Simulation summary

Calculations on Cu2FeAlO4 (P-3m1) (+3% isotropic strain within the (10-10) plane) with r2SCAN yield a magnetic moment per atom of 0.6 μB/atom. With r2SCAN+SOC, we obtain for Pu4As3P (Pm-3m) a magnetic moment per atom of 2.4 μB/atom. Calculations on ScMn5 (P6/mmm) (fixed ScCo5 cell) with r2SCAN yield a magnetic moment per atom of 0.8 μB/atom. With HISS, we obtain for Heusler MnCo2Ge (-1% isotropic strain within the (111) plane) a magnetic moment per atom of 2.0 μB/atom. Experimentally, unstrained MnCo2Ge (Fm-3m) has a saturation moment per atom of 1.278 μB (saturation magnetisation). Calculations on CoAg3 (Pm-3m) with optB88-vdW (remark: doubtful) yield a magnetic moment per atom of 0.4 μB/atom. With r2SCAN+rVV10, we obtain for Mn2CrGeS6 (R3) a magnetic moment per atom of 1.0 μB/atom. Calculations on BaRhSO6 (P312) with HSEsol yield a magnetic moment per atom of 0.1 μB/atom. Calculations on Ba2VO3 (C2/m) with PBEsol+SOC yield a magnetic moment per atom of 0.0 μB/atom.